Simulation summary

According to vdW-DF3-opt2, BaF4Ra (R-3m) has a net magnetization of 0.00 μ_B/atom.

At the DFT-r2SCAN level, AuN2O4Tl (P-1) shows a formation energy from the elements of -0.27 eV/atom.

At the r2SCAN+rVV10 level, Tl2HgTe4 (I-42d) shows an atomic volume of 38.5 Å3/atom.

At the r2SCAN linear response, Monte Carlo level, Mg3CoO4 (Pm-3m) (transition: Néel) shows a linear-response Néel temperature TN of 401 K.

At the DFT-PBE level, C15 CaNi2 shows a ρ of 5.61 g/cm3, an E_hull (compound itself excluded from the hull) of -34 meV atom⁻¹, a cohesive energy of the solid of 4.00 eV/atom and a DOS at the Fermi level of 1.08 per eV per atom.

According to r2SCAN+rVV10, Mn3O6Rb (C2/c) has an atomic volume of 14.3 Å3/atom.

According to DFT-PBE, GaNaO6Si2 clinopyroxene has a ρ of 3.73 g/cm3, an E_hull (compound itself excluded from the hull) of 20 meV atom⁻¹ and a cohesive energy of the solid of 5.58 eV/atom.

At the r2SCAN+rVV10 level, RbPaF6 (Cmme) shows an atomic volume of 17.4 Å3/atom. In experiments on it, the volume is 17.73 Å³/atom (diffraction).

At the DFT-r2SCAN level, LaGd4N5 (R-3m) shows a G of 102.1 GPa and an E of 250 GPa.

At the DFT-r2SCAN level, GaIrSc (Pnma) shows a net magnetization of 0.00 μ_B/atom.

At the DFT-r2SCAN level, Li2MgO4Zr (I-4m2) shows a formation energy from the elements of -2.96 eV/atom.

According to DFT-r2SCAN, CsNiO2 (C2/c) has a ρ of 4.22 g/cm3, an E_hull (compound itself excluded from the hull) of 14 meV atom⁻¹ and a cohesive energy of the solid of 4.07 eV/atom.